DFT results

Cd<sub>8</sub>S<sub>7</sub>O (P3m1)
functional: PET-MAD-S 1.6 (machine-learned potential)
elastic Debye temperature: 202.5 K

Al<sub>2</sub>SiSe (I-42d)
functional: AFQMC
cohesive energy: 4.013 eV/atom

Ba<sub>2</sub>CuAgO<sub>8</sub> (barium copper silver oxide) (P1)
functional: hybrid DFT (HSE06)
calculated band gap: 2.25 eV

Cu<sub>2</sub>InGaSe<sub>4</sub> (copper indium gallium selenide) (I-42m)
functional: hybrid DFT (HSE06)
formation energy: -0.61 eV/atom

CuAu-ordered InCuS<sub>2</sub> (P-4m2)
functional: DFT (r2SCAN)
mean electron effective mass: 0.08 m_e
measured: InCuS2 (I-42d): electron mass 0.16 m_e

NaLiH<sub>6</sub>PtO<sub>6</sub> (P3)
functional: rVV10
bulk modulus: 43 GPa

Ba-Cd-Cu compound BaCdCu (P-6m2)
functional: PET-OMat-S (machine-learned potential)
formation energy: -0.15 eV/atom

At2Br (C2)
functional: DFT (LDA)
remark: without LO-TO splitting
highest zone-center phonon frequency: 156 cm-1